In the lab, CdO3Ti (R-3) at ambient pressure shows a volume of 11.85 Å³/atom (diffraction). With GGA-PBEsol, we obtain for ilmenite CdO₃Ti (external pressure of 6 GPa) a volume per atom of 11 Å^3/atom. Calculations on tetragonal N₂OTaY (P4mm) (external pressure of 10 GPa) with MACE-MPA-0 (machine-learned potential) yield a volume per atom of 13 Å^3/atom.